{"compound": "tetragonal K₃Cu₂F₇", "space_group": "I4/mmm, #139", "method": "r²SCAN", "largest local moment [μB]": 0.74, "spontaneous magnetization [T]": 0.00, "absolute DOS spin polarization at E_F [%]": 0.0, "magnetic energy difference ΔE = E_other − E_FM (lowest-energy other order) [meV per magnetic atom]": -13}
{"compound": "CoFeBO4", "space_group": "Pnma", "method": "r²SCAN", "largest local moment [μB]": 3.81, "spontaneous magnetization [T]": 0.00, "magnetic energy difference ΔE = E_other − E_FM (lowest-energy other order) [meV per magnetic atom]": -111}
{"compound": "monoclinic Fr₇Ni₂Cl₁₁", "space_group": "C2/m, #12", "method": "r2SCAN+U", "largest local moment [μB]": 1.66, "spontaneous magnetization [T]": 0.00, "magnetic energy difference ΔE = E_other − E_FM (lowest-energy other order) [meV per magnetic atom]": -7}
{"compound": "trigonal potassium monoferrite", "space_group": "P3₁21, #152", "method": "HSE06", "largest local moment [μB]": 3.71, "spontaneous magnetization [T]": 0.00, "magnetic energy difference ΔE = E_other − E_FM (lowest-energy other order) [meV per magnetic atom]": -332, "experiment": "KFeO2 (Pbca): ordered moment = 3.91 μB (for Fe, neutron powder diffraction)"}
{"compound": "tetragonal cobalt(IV) oxide", "space_group": "I4̄2d, #122", "method": "r2SCAN+U", "largest local moment [μB]": 2.80, "spontaneous magnetization [T]": 0.00, "magnetic energy difference ΔE = E_other − E_FM (lowest-energy other order) [meV per magnetic atom]": -657}
{"compound": "rhombohedral UTi₄N₅", "space_group": "R3̄m, #166", "method": "r²SCAN", "remark": "the magnetic order is undecided", "largest local moment [μB]": 1.19, "spontaneous magnetization [T]": 0.00, "absolute DOS spin polarization at E_F [%]": 0.0, "magnetic energy difference ΔE = E_other − E_FM (lowest-energy other order) [meV per magnetic atom]": -4}
{"compound": "tetragonal Ti₄TaNb₂Hg", "space_group": "I4/mmm, #139", "method": "r²SCAN", "largest local moment [μB]": 0.26, "spontaneous magnetization [T]": 0.19, "absolute DOS spin polarization at E_F [%]": 4, "magnetic energy difference ΔE = E_other − E_FM (lowest-energy other order) [meV per magnetic atom]": 4}
{"compound": "layered Li₂MnO₃", "space_group": "C2/m, #12", "method": "r2SCAN+U", "remark": "the magnetic order is undecided", "largest local moment [μB]": 2.61, "spontaneous magnetization [T]": 0.00, "magnetic energy difference ΔE = E_other − E_FM (lowest-energy other order) [meV per magnetic atom]": 0.0, "experiment": "ordered moment = 2.345 μB (for Mn, 6 K, neutron powder diffraction)"}